DFT results

tetragonal TiNbSb in I4/mmm, no. 139 by r²SCAN+rVV10 (remark: doubtful: it includes the strain energy of another functional's geometry) -> formation energy -0.46 eV/atom
tetragonal BaIrGa6 in P4/mmm, no. 123 by LDA (remark: doubtful: it includes the strain energy of another functional's geometry) -> formation energy -0.45 eV/atom
orthorhombic Nb2WRe5 in Imm2, no. 44 by MACE-MPA-0 (machine-learned potential) -> formation energy 0.00 eV/atom
cubic In2Ge2Te7 in Fd-3m, no. 227 by r²SCAN -> formation energy 0.14 eV/atom
orthorhombic BeAu2GeSe4 in Ama2, no. 40 by GGA-PBEsol -> formation energy -0.14 eV/atom
SnCd2HgS4 in I-42m by PET-OMat-S (machine-learned potential) -> formation energy -0.39 eV/atom
MnIr2Ge in Fm-3m by PET-OMat-S (machine-learned potential) -> formation energy -0.17 eV/atom
cubic Ag7Cd in Fm-3m, no. 225 by r²SCAN+rVV10 -> formation energy -0.03 eV/atom
cubic RhPtNiGa in F-43m, no. 216 by GGA-PBEsol -> formation energy -0.37 eV/atom
trigonal CdB2C8N8 in P-3m1, no. 164 by PET-MAD-S 1.6+D3(BJ) (machine-learned potential) -> formation energy 0.17 eV/atom
D03-ordered Fe3Al by GGA-PBEsol -> formation energy -0.19 eV/atom [experimental value: formation enthalpy = -78 kJ/mol (assessed experimental data)]
cubic NaBaCoH6 in F-43m, no. 216 by r²SCAN -> formation energy -0.45 eV/atom
tetragonal Ca3V2O7 in I4/mmm, no. 139 by GGA-PBEsol (remark: doubtful) -> formation energy -2.89 eV/atom
hexagonal TiNi7 in P-6m2, no. 187 by AM05 (remark: doubtful: it includes the strain energy of another functional's geometry) -> formation energy -0.20 eV/atom
Ag2CoAl3 in P3m1 by MACE-MPA-0 (machine-learned potential) -> formation energy 0.01 eV/atom
cubic Ti2O3 in Ia-3, no. 206 by r²SCAN -> formation energy -3.12 eV/atom [experimental value: Ti2O3 (R-3c): formation enthalpy = -1518 kJ/mol, or -3.147 eV/atom (298 K)]